When a neutral Ni vacancy (V$_\text{Ni}$) (13-fold site) in Ni$_6$BSi$_2$ in P31m, no. 157 (27-atom cell, from the pure elements) is calculated with PET-OMat-S (machine-learned potential), the E$_f$ is 1.19 eV.
We ran r2SCAN+D3(BJ)-ATM on Bi substituting for Te in InGaSTe in P-6m2 (1 in 8) (remark: doubtful: the moment doesn't fit the electron count, so bands are partly filled on this k-mesh) and found that its cell spin magnetic moment is 0.626 Bohr magnetons and its largest on-site spin moment is 0.213 Bohr magnetons.
When LiCdInSe$_3$ in Cm, no. 8 is calculated with PBEsol, the volume per atom is 26.5 A^3/atom.
When GaPb$_7$S$_4$Te$_4$ in P1, no. 1 (middle pair) is calculated with PBEsol, the d$_{min}$(Ga–Ga) is 4.537 Å.
We ran GW (G₀W₀@PBE) on aluminum indium gallium arsenide (AlInGa2As4) in P-42m and found that its calculated E$_{gap}$ is 1.15 eV.
Measurements on CrSi (P213) find a band gap of 0 eV (metallic, no gap). When CrSi in P4/nmm, no. 129 is calculated with LDA, the calculated E$_{gap}$ is 0.00 eV.
When RbAg$_2$AuSe$_2$ in C2/m, no. 12 is calculated with SG4, the polycrystalline P-wave velocity is 1.896 km/s, the transverse elastic wave velocity in the polycrystal is 1.124 km/s and the θ$_D$ from the mean sound velocity is 119.8 K.
We ran vdW-DF2 on a substitutional Hg impurity at the In site (Hg$_\text{In}$) in InSb$_3$SeTe$_5$ in R3m, no. 160 (1 in 4) and found that its D(E) averaged from about 0.4 eV below to about 0.4 eV above E$_F$ is 0.259 states/eV per atom.
When neutral antisite Pd on the La sublattice (Pd$_\text{La}$) in La$_2$Ir$_3$PdAl$_4$ in P$\bar{4}$m2, no. 115 (40-atom cell, from the pure elements) is calculated with PBEsol, the E$_f$ is 2.46 eV.
We ran TM on a substitutional Hf impurity at the Ti site (Hf$_\text{Ti}$) (site 2 of 2) in Ti$_3$C$_2$N in C2/m, no. 12 (1 in 15) (remark: doubtful: it includes the strain energy of another functional's geometry) and found that its substitutional energy is 0.10 eV.
When a neutral Pt-on-Te antisite in Ti6PtTe2 in P-62m (27-atom cell, from the pure elements) is calculated with r²SCAN, the E$_f$ is -0.10 eV.
When a substitutional Br impurity at the O site (Br$_\text{O}$) (next to 2 Sc and 1 Ta) in wolframite-type ScTaO$_4$ (1 in 16) is calculated with CAM-B3LYP, the calculated energy of the lowest unoccupied state relative to the highest occupied state is 4.747 eV and the cell spin magnetic moment is 1 Bohr magnetons.
We ran r²SCAN on Rh$_2$AgGa$_2$(100) surface in P4/mbm, no. 127 (10.6 Å film) and found that its vacuum work function is 4.50 eV.
We ran r²SCAN on the (110) surface of Pt3Ni2Au in P4/mmm (5.8 Å film) (remark: doubtful) and found that its vacuum work function is 5.36 eV.
We ran PBEsol on Ti2V4Co5Ir in Imm2 and found that its formation energy per atom is -0.24 eV atom⁻¹.
When a neutral Bi vacancy (next to 6 Au and 1 Ge) in Au4GeBi2 in P21/m (28-atom cell, from the pure elements) is calculated with PBEsol, the E$_f$ is 1.03 eV.
When a substitutional As impurity at the P site (As$_\text{P}$) in KGaPH in P3m1, no. 156 (25% As) is calculated with HLE17, the calculated widest gap in the density of states around E$_F$ is 1.995 eV and the calculated energy of the lowest unoccupied state relative to the highest occupied state is 1.995 eV.
When a neutral Pd vacancy (4-fold site) in La2Pd4P3 in C2 (36-atom cell) is calculated with PBEsol, the D(E) averaged from about 0.4 eV below to about 0.4 eV above E$_F$ is 0.286 states/eV per atom.
We ran WC on Li$_2$BaO$_2$ in P$\bar{3}$m1, no. 164 and found that its calculated E$_{gap}$ is 3.08 eV.
We ran r²SCAN on Ge substituting for In in CrVO4-type InPO4 in Cmcm (1 in 6) and found that its substitutional energy is 3.02 eV.
We ran MACE-MPA-0 (machine-learned potential) on BaLaBi in I4/mmm, no. 139 and found that its formation energy per atom is -0.78 eV atom⁻¹.
We ran PBEsol on the (010) surface of Li2CdGeS4 in Pmn21 (13.6 Å film) and found that its surface formation energy is 0.24 J/m².
When ordered Ga$_{0.5}$Al$_{0.5}$Sb(110) surface in I$\bar{4}$2d, no. 122 (8.7 Å film) is calculated with LDA, the VBM depth below vacuum is 4.87 eV.
When Ta$_2$Co$_3$Au$_2$(0001) surface in R$\bar{3}$m, no. 166 (19.9 Å film) is calculated with HSE06, the calculated E$_{gap}$ is 0.00 eV.
When ordered Ta$_{0.2}$Nb$_{0.8}$ in I4/m, no. 87 is calculated with OFR2, the D(E) averaged from about 0.2 eV below to about 0.2 eV above E$_F$ is 1.499 states/eV per atom.
We ran r²SCAN on NbTi$_2$C$_3$ in P$\bar{3}$m1, no. 164 and found that its D(E) averaged from about 0.4 eV below to about 0.4 eV above E$_F$ is 0.256 states/eV per atom.
We ran HSE06 on a neutral Cd-on-Hg antisite (site 2 of 4) in CdHg4S2Se3 in Imm2 (30-atom cell) and found that its calculated widest gap in the density of states around E$_F$ is 0.397 eV and its calculated energy of the lowest unoccupied state relative to the highest occupied state is 0.397 eV.
As measured, PbSe (Fm-3m) has a volume of 28.71 Å³/atom (diffraction). When PbSe in P63/mmc is calculated with r2SCAN+rVV10, the volume per atom is 29.3 A^3/atom.
We ran PBEsol on SnGe3C in Cm and found that its volume per atom is 19.7 A^3/atom.
When Y6VO12 in R-3 is calculated with HSE06, the D(E) averaged from about 0.4 eV below to about 0.4 eV above E$_F$ is 0.186 states/eV per atom, the spin polarization near the Fermi level is -87.99 % and the largest on-site spin moment is 0.171 Bohr magnetons.
We ran PBEsol on Ca$_2$Ni$_3$CuSi$_2$(11$\bar{2}$0) surface in P3m1, no. 156 (4.0 Å film) and found that its D(E) averaged from about 0.2 eV below to about 0.2 eV above E$_F$ is 0.722 states/eV per atom.
When a substitutional Hf impurity at the Y site (Hf$_\text{Y}$) in YScSb$_2$ in R$\bar{3}$m, no. 166 (1 in 7) is calculated with MS1, the D(E) averaged from about 0.4 eV below to about 0.4 eV above E$_F$ is 0.188 states/eV per atom.